PET-OMat-S (machine-learned potential) run on Mg2RhAl (space group No. 194) finished: G_VRH = 37.85 GPa, Young's modulus (Voigt–Reuss–Hill average) = 98.54 GPa, single-crystal elastic constant C11 = 149.8 GPa, single-crystal elastic constant C12 = 81.47 GPa, single-crystal elastic constant C13 = 55.46 GPa, single-crystal elastic constant C33 = 94.32 GPa
DFT-PBEsol run on Pb2NiF6 (space group P-3m1) finished: magnetic moment per atom = 0.22 μB per atom
DFT (LDA) run on Ti2CrIr2NiIn2 (space group No. 115) finished: single-crystal elastic constant C13 = 189.1 GPa, single-crystal elastic constant C33 = 250.8 GPa, single-crystal elastic constant C44 = 97.20 GPa, largest local magnetic moment (spin contribution) = 1.374 μ_B, magneto-crystalline anisotropy energy per atom (positive values indicate an easy axis) = -0.057 meV per atom, volumetric magnetocrystalline anisotropy Kmc (positive for easy axis, negative for easy plane) = -0.624 MJ/m³
revTPSS run on AlB3NP3 (space group No. 6) (remark: doubtful: it includes the strain energy of another functional's geometry) finished: formation energy = -0.09 eV per atom
EAM (force field) run on Fe3CoPt4 (space group No. 12) finished: lowest Γ-point phonon frequency excluding acoustic modes (imaginary reported as negative) = 69.65 cm-1
hybrid DFT (HSE06) run on Sr2HfS4 (space group No. 55) finished: computed band gap = 2.43 eV
optB86b-vdW run on Ag2Cu7 (space group No. 71) finished: average DOS within approximately ±0.2 eV of the Fermi level = 0.268 states/eV per atom
DFT-PBEsol run on Ti2Cr2N3 (space group I4/mmm), +4.5% shear strain between [110] and [001] finished: average DOS within approximately ±0.2 eV of the Fermi level = 0.585 states/eV per atom, strain energy Es = 8.251 meV per atom, shear component of the stress tensor = 6.229 GPa
hybrid DFT (HSE06) run on Cs2AgSbF6 (space group Fm-3m), on the lattice of Cs2KSbF6 finished: computed lowest direct band-gap energy E_dir = 4.248 eV, median optical transition energy E_med = 11.62 eV
hybrid DFT (HSE06) run on La3YLu2O9 (space group No. 156), +0.5% [0001] uniaxial strain finished: computed band gap = 5.36 eV
DFT (LDA) run on K2CdSn (space group No. 63) finished: formation energy = -0.25 eV per atom
rev-vdW-DF2 run on Sr2GaSe4 (space group No. 14) finished: hole effective mass mh* harmonically averaged over directions = 1.430 m0
GFN1-xTB (tight binding) run on Sn3Si4Ge7 (space group R3m), R3m order with 29% unlike pairs finished: G_VRH = 28.41 GPa, Young's modulus (Voigt–Reuss–Hill average) = 74.59 GPa, single-crystal elastic constant C11 = 105.8 GPa, single-crystal elastic constant C12 = 47.22 GPa, single-crystal elastic constant C13 = 42.42 GPa, single-crystal elastic constant C33 = 122.9 GPa
mBEEF run on Sr2LuInTe4 (space group No. 10) finished: hole effective mass mh* harmonically averaged over directions = 0.363 m0
SOGGA11 run on Mn2Ni3 (space group No. 166) finished: computed band gap = 0.00 eV
DFT (r2SCAN) run on NiAuAgIn2 (space group No. 156), -3% [11-20] uniaxial strain finished: mean ε_trans = 1.474 %
MACE-MPA-0 (machine-learned potential) run on Mn2STe (space group Pmc21) finished: volume = 27.4 Å^3/atom
DFT-PBEsol run on alpha-Ti finished: volume = 16.6 Å^3/atom; vs experiment: volume 17.64 Å³/atom (diffraction)
BLYP run on Fe3Ni (space group Immm) finished: computed band gap = 0.00 eV
OFR2 run on CdZnSi2O6 (space group No. 156) (remark: doubtful: the gap is so narrow that the bands may be inverted) finished: average electron effective mass = 0.20 m0
SOGGA run on TaCo2Ni (space group I-4m2), +4.5% shear strain between [100] and [001] finished: average DOS within approximately ±0.2 eV of the Fermi level = 0.865 states/eV per atom, average band velocity magnitude at EF = 2.244 10⁵ m/s, spin polarisation near the Fermi level = -50.22 %, largest local magnetic moment (spin contribution) = 0.957 μ_B
HSE06@PBE run on ordered In0.875Al0.125N (space group No. 8), under 8 GPa finished: computed band gap = 1.09 eV
PET-OMAD-S (machine-learned potential) run on Hg4SSe2Te (space group C2) finished: volume = 29.2 Å^3/atom
HSE06+D3(BJ) run on Pt3SSe5 (space group No. 157), +1.5% uniaxial deformation along [11-20], cell otherwise fixed (remark: doubtful: it relaxed to a cell whose proportions differ from the given one's by over 8%) finished: computed band gap = 0.00 eV